Simulation summary

At the WC level, LaFeZn2 in P4/mmm (remark: not the ground state) shows a net magnetic moment μ of 0.5 μB/atom.
According to PBE0, potassium tetrachloroferrate(III) in P21/c (AFM stacking of FM (010) layers) has a net magnetic moment μ of 0.0 μB/atom.
At the r2SCAN meta-GGA level, CrN2Nb in P4/mmm shows a net magnetic moment μ of 0.6 μB/atom.
According to DFT (PBEsol), Co2FeMnNi4 in Pmm2 (sheared by +3% between the [010] and [001] axes) has a net magnetic moment μ of 1.4 μB/atom.
At the DFT (PBE) level, a sheet of VAsBr shows a net magnetic moment μ of 0.3 μB/atom.
According to PBE+U, Li5MnO4 in Aea2 has a net magnetic moment μ of 0.4 μB/atom.
According to DFT (PBE), manganese tungstate in Cmmm (magnetic ordering: ferromagnetic) has a net magnetic moment μ of 0.7 μB/atom.
According to HSEsol, MgSn2CoO4 in Pm has a net magnetic moment μ of 0.0 μB/atom.
According to PBE+U, Rb3FeAs2O8 in C2/m has a net magnetic moment μ of 0.0 μB/atom.
At the DFT (PBE) level, FeMnNi6 in P4/mmm (biaxial ε∥ = +1.6%, (001) plane) shows a net magnetic moment μ of 1.2 μB/atom.
According to r2SCAN meta-GGA, chromium diantimonide in Fdd2 (biaxial ε∥ = +1.5%, (010) plane) has a net magnetic moment μ of 0.0 μB/atom. Experiment gives unstrained CrSb2 (I4/mcm) a saturation moment per atom of 0.4 μB (saturation moment).
At the r²SCAN+rVV10 level, V6O13 in C2/m (-1.5% biaxial strain in the (001) plane) shows a net magnetic moment μ of 0.2 μB/atom.
According to DFT (PBEsol), CuMn3O4 in R-3m has a net magnetic moment μ of 1.7 μB/atom.
At the DFT (PBEsol) level, AlFeLa2O6 in P4/mmm (at 4 GPa) (remark: doubtful) shows a net magnetic moment μ of 0.2 μB/atom.
At the DFT (PBE) level, AsMnRu in P-62m (at 4.5 GPa) shows a net magnetic moment μ of 1.3 μB/atom. As measured, AsMnRu (Fe2P type, P-62m) at ambient pressure has a saturation moment per atom of 1.3 μB.
At the SCAN level, FePd3 in Pmmm (with the lattice vectors of FeCo3) shows a net magnetic moment μ of 1.0 μB/atom. Experimentally, unstrained FePd3 (phase not stated) has a saturation moment per atom of 1.09 μB (atomically ordered, extrapolated to 0 K and infinite field, magnetic induction).